orthorhombic NbCuZn2 in No. 65; PBEsol+DMFT; long-time d-shell moment in the paramagnet (maximum over sites) 0.096 μB; largest equal-time local magnetic moment of any d shell 1.760 μB; mass enhancement factor 1.089
ZrTiVSi6 in Cm; HSE06; E_f -0.3 eV atom⁻¹
anti-rutile Ti2N, -2% biaxial strain in the (110) plane; GFN1-xTB (tight binding); average volume per atom 12 Å^3/atom [experiment: unstrained Ti2N (P42/mnm): volume 12.37 Å³/atom (diffraction)]
orthorhombic Bi2TeO6 in No. 68; PBEsol; theoretical E_gap 1.3 eV
tetragonal BaAgAu2Zn in No. 119; HSE12s+SOC; average volume per atom 24 Å^3/atom
tetragonal Ca2MgNSb in No. 123; HSE06; E_f -1.0 eV atom⁻¹
Ag4ZrTe3S in Cm, on the lattice of Ag4TiTe3S; r²SCAN (remark: without LO-TO splitting); ω_max(Γ) 370 cm⁻¹
orthorhombic TaMo5 in No. 65, at 10 GPa; LDA; DOS near E_F (about ±0.2 eV) 0.506 states/eV per atom
trigonal Ba2MgSb2 in No. 164; r²SCAN; DOS near E_F (about ±0.2 eV) 0.052 states/eV per atom
tetragonal Pt3RhCu2Al6 in No. 107, -1% biaxial strain in the (001) plane; r²SCAN+D3(BJ); DOS near E_F (about ±0.4 eV) 0.325 states/eV per atom; E_strain 1.566 meV/atom; direction-averaged in-plane stress σ_ip (positive for tension) -1.803 GPa
orthorhombic CaSiPAs in No. 24; HSE06; theoretical E_gap 1.8 eV
B2PAs in Pmc21, +1.2% biaxial strain in the (001) plane; PET-OMat-S (machine-learned potential); E_strain 4.377 meV/atom; direction-averaged in-plane stress σ_ip (positive for tension) 4.426 GPa
monoclinic TiTe3 in No. 11, at 2 GPa; rVV10 (remark: without LO-TO splitting); ω_max(Γ) 247 cm⁻¹
tetragonal TaZn3 in No. 123; r²SCAN; ρ_0λ along c 36.91 10⁻¹⁶ Ω m²
Cs2TeCl4I2 in I4/mmm, at 1.5 GPa; LDA; theoretical E_gap 1.2 eV
tetragonal V3Cr in No. 123; optPBE-vdW; DOS near E_F (about ±0.2 eV) 1.506 states/eV per atom; Fermi-surface average of v_F 3.575 10⁵ m/s
monoclinic CaZrSb2 in No. 8; r²SCAN; average volume per atom 29 Å^3/atom
monoclinic ordered PSeBr0.75Cl0.25 in No. 8; PET-MAD-S 1.6+D3(BJ) (machine-learned potential); wavenumber of the lowest-lying optical phonon at the Brillouin zone centre (negative if imaginary) -45.13 cm⁻¹
orthorhombic Mn2GeSe4 in No. 65; PBEsol (remark: not the ground state); bulk modulus K 54 GPa
tetragonal ordered InP0.6Sb0.4 in No. 119; PBEsol (remark: without LO-TO splitting); ω_max(Γ) 298 cm⁻¹
Ti2NP in P63/mmc; r²SCAN; lattice parameter a 3.156 Å; c-axis lattice parameter 11.26 Å; density ρ 4.814 g cm⁻³; mean nearest-neighbour (NN) spacing 2.225 Å
rhombohedral RbGeH3 in No. 160, on the lattice of CsGeH3; PBEsol (remark: without LO-TO splitting); ω_max(Γ) 1615 cm⁻¹
monoclinic Lu2Zr2O7 in No. 12; vdW-DF; orientationally averaged effective hole mass (harmonic average) 1.911 m_0
orthorhombic TaTi3Si2Ge2 in No. 47; r²SCAN; DOS near E_F (about ±0.2 eV) 0.545 states/eV per atom